Simulation summary

| Formula | Symmetry | System | Theory | Volume per atom [Å³/atom] | experiment |
|---|---|---|---|---|---|
| ordered Mg0.25Hg0.25Zn0.5Te | P-4m2 | - | SevenNet-l3i5 (machine-learned potential) | 32.6 | - |
| ordered InP0.2As0.6Sb0.2 | R3m | - | GFN1-xTB (tight binding) | 28.9 | - |
| AgAuSn2 | P4/mmm | - | r2SCAN | 21.7 | - |
| OsHBr6 | C2/m | pressurized to 2 GPa | r2SCAN+D3(BJ) | 24.2 | - |
| AsSeCl | C2/m | pressurized to 1 GPa | r2SCAN+D3(BJ) | 23.6 | - |
| ordered In0.5Al0.5P0.5As0.5 | Cm | - | LDA | 23.5 | - |
| TiAuIn2 | P4/mmm | -3.6% [001] uniaxial strain | MS2 | 18.5 | - |
| NbRu3 | R-3m | - | r2SCAN-L | 14.8 | - |
| Pb2CdSnTe4 | P4mm | - | HSE06 | 32.4 | - |
| SnWS2Te2 | P3m1 | - | vdW-DF2 | 29.5 | - |
| Ag3NO3Se | R3c | - | HSE06 | 15.7 | - |
| Y3AlN | Pm-3m | (111)-plane biaxial strain: -1.6% | r2SCAN | 21.2 | - |
| NiAs-type MgSe | - | (0001)-plane biaxial strain: -0.75% | r2SCAN | 20.2 | - |
| Al | - | - | PET-OMAD-S (machine-learned potential) | 16.2 | volume = 16.41 Å³/atom (diffraction) |
| RuRh4Al5 | P4/mmm | - | MS0 | 13.1 | - |
| MnGa4 | Im-3m | (001)-plane biaxial strain: +1% | PBEsol | 17.0 | - |
| SO2 | P212121 | pressurized to 8 GPa | rVV10 | 12.8 | SO2 (Aea2) at ambient pressure: volume = 18.45 Å³/atom (143 K, diffraction) |
| BaS2 | I4/mcm | (001)-plane biaxial strain: +1% | PET-OMAD-S (machine-learned potential) | 26.9 | unstrained BaS2 (C2/c): volume = 29.04 Å³/atom (diffraction) |
| Ca3GeO | Imma | +2.25% biaxial strain in the (001) plane | MACE-MPA-0+D3(BJ) (machine-learned potential) | 21.7 | unstrained Ca3GeO (Pm-3m): volume = 21.14 Å³/atom (diffraction) |
| Ba3O2S | P-3m1 | - | MACE-MPA-0 (machine-learned potential) | 25.3 | - |
| Sc3Pt2Sn3 | P-62m | - | PBEsol | 19.9 | - |
| Po3Se2S4 | P1 | - | r2SCAN+D3(BJ) | 27.8 | - |
| La2Si2O7 | C2/m | - | r2SCAN | 14.7 | La2Si2O7 (P-1): volume = 13.17 Å³/atom (diffraction) |
| InGa2P2As | I-4m2 | (001)-plane biaxial strain: +1.2% | optB88-vdW | 23.8 | - |
| Ti2InC MAX phase | - | (10-10)-plane biaxial strain: +3.6% | PET-OMat-S (machine-learned potential) | 16.1 | - |
| Heusler ScCu2In | - | - | LDA | 15.2 | volume = 16.09 Å³/atom (diffraction) |
| MgHf2Ti | P4/mmm | - | r2SCAN+SOC | 21.0 | - |
| NaAgZnS2 | P3m1 | - | PBEsol | 19.6 | - |
| LaAgSi | I41md | (001)-plane biaxial strain: -1.2% | HSE06 | 23.5 | - |
| ordered Sc0.25In0.25Ga0.5N | R-3m | (0001)-plane biaxial strain: -2.4% | PBEsol | 10.2 | - |
| Rh4Pt | I4/m | - | HSE06 | 13.8 | - |
| SnGeSi4 | Imm2 | pressurized to 0.5 GPa | r2SCAN | 22.6 | - |